When rhombohedral B7P3Sb4 (#160) is calculated with PW91, the electron effective mass is 0.38 electron masses.

When RbNaPb2Cl6 (P4/mmm) is calculated with LDA, the volume is 33 Å³ per atom.

We ran GLLB-SC on a nanosheet of InGe2SbS5 (+1.2% equibiaxial in-plane strain) and found that its electron effective mass is 0.26 electron masses.

When tetragonal PtCdInZn (#99) is calculated with MACE-MPA-0 (machine-learned potential), the elastic constant C44 is 32.14 GPa and the Poisson's ratio (Hill average) is 0.383.

When tetragonal Li2CrF6 (#136) (uniaxial strain ∥ [001]: +0.5%) is calculated with PET-OMat-S (machine-learned potential), the volume is 11 Å³ per atom. In the lab, unstrained Li2CrF6 (P21/c) shows a volume of 10.38 Å³/atom (diffraction).

We ran LDA on corundum-type gallium sesquioxide (uniaxial strain ∥ [1-100]: -1.5%) and found that its energy relative to the unstrained cell is 1.995 meV/atom and its uniaxial stress, positive in tension is -4.485 GPa.

We ran r²SCAN on Sr2FeTaO6 (P4/mmm) (-0.8% uniaxial strain along [100]) and found that its lattice constant c is 8.120 Å, its density is 6.663 g/cm³, its mean distance to the nearest neighbour is 2.103 Å, its shortest distance from O to its first shell of neighbours is 1.960 Å, its longest distance from O to its first shell of neighbours is 2.100 Å and its mean transverse strain is 0.199 %.

We ran rev-vdW-DF2 on trigonal Sn6S (#163) and found that its formation energy is -0.1 eV per atom.